Simulation summary

| Formula | Symmetry | Theory | Static εr | measured |
|---|---|---|---|---|
| spinel CdCr2Se4 | Fd-3m | DFT (PBE) | 15.3 | static permittivity = 10.27 (spinel, 79 K) |
| perovskite samarium scandium oxide | - | hybrid DFT (HSE06) | 23.4 | static permittivity = 24 (capacitance at room temperature) |
| tetragonal rutile tin(IV) oxide | - | HSEsol | 10.8 | static permittivity = 9 (ceramic) |
| orthorhombic barium sulphate | Pnma | r²SCAN+D4 | 10.5 | static permittivity = 7.7 (barite, single crystal, principal axis 3) |
| DyGG garnet | - | r²SCAN+rVV10 | 12.3 | static permittivity = 12.15 (ceramic, at 14.6 GHz) |
| orthorhombic NaV2O5 | Pmmn | BLYP | 11.8 | static permittivity = 15.8 (single crystal, along b, 300 K, oscillator fit to infrared reflectivity) |
| aluminium antimonide | - | DFT (PBE) | 13.4 | static permittivity = 11 (300 K) |